C10H10Cl2N2O4 (P2_1/c, no. 14) by DFT (r2SCAN) -> r2SCAN gap without the coupling 3.38 eV
Ca2HgSn (Fm-3m, no. 225) by DFT (r2SCAN) -> r2SCAN gap without the coupling 0.15 eV
ordered KI0.8Cl0.2 (Immm, no. 71) by DFT (r2SCAN) -> r2SCAN gap without the coupling 4.60 eV
LiH2PO3 (Pna2_1, no. 33) by DFT (r2SCAN) -> r2SCAN gap without the coupling 7.77 eV
Sr4Bi2O (I4mm, no. 107) by DFT (r2SCAN) -> r2SCAN gap without the coupling 1.26 eV
P2S7 (P2_1/c, no. 14) by DFT (r2SCAN) -> r2SCAN gap without the coupling 2.27 eV
LaAtBr2 (P2_1/m, no. 11) by DFT (r2SCAN) -> r2SCAN gap without the coupling 2.67 eV
NASICON-type NaHf2(AsO4)3 by DFT (r2SCAN) -> r2SCAN gap without the coupling 4.97 eV
C2Cl6 (Pnma) by DFT (r2SCAN) -> r2SCAN gap without the coupling 4.86 eV
Ca2HfSe4 (Pbam, no. 55) by DFT (r2SCAN) -> r2SCAN gap without the coupling 1.32 eV
C13H12FNO4 (P-1) by DFT (r2SCAN) -> r2SCAN gap without the coupling 2.87 eV
MgAl2Te2Se2 (P1) by DFT (r2SCAN) -> r2SCAN gap without the coupling 2.73 eV
NaCuThSe3 (Cmcm) by DFT (r2SCAN) -> r2SCAN gap without the coupling 1.86 eV
CsCl2 (I4/mmm) by DFT (r2SCAN) -> r2SCAN gap without the coupling 2.55 eV
NaAcTiO4 (P4/nmm) by DFT (r2SCAN) -> r2SCAN gap without the coupling 2.96 eV
CaCN2 (P21/c) by DFT (r2SCAN) -> r2SCAN gap without the coupling 4.49 eV
C8H14O6 (P21) by DFT (r2SCAN) -> r2SCAN gap without the coupling 4.54 eV
Se2S (P2_1, no. 4) by DFT (r2SCAN) -> r2SCAN gap without the coupling 1.65 eV
TlSH (Cmcm, no. 63) by DFT (r2SCAN) -> r2SCAN gap without the coupling 1.09 eV
C4H6ClLiO6 (P-1) by DFT (r2SCAN) -> r2SCAN gap without the coupling 5.72 eV
WO2(TeO3) (Cc, no. 9) by DFT (r2SCAN) -> r2SCAN gap without the coupling 2.74 eV
CaAl2Si2-type BaCd2As2 by DFT (r2SCAN) -> r2SCAN gap without the coupling 0.76 eV [observed: band gap = 0.73 eV (powder, photoluminescence)]
C7H4FO5PZn2 (P2_1/c, no. 14) by DFT (r2SCAN) -> r2SCAN gap without the coupling 3.92 eV
C12H14Br2I4N2Pb (P2_1/c, no. 14) by DFT (r2SCAN) -> r2SCAN gap without the coupling 2.55 eV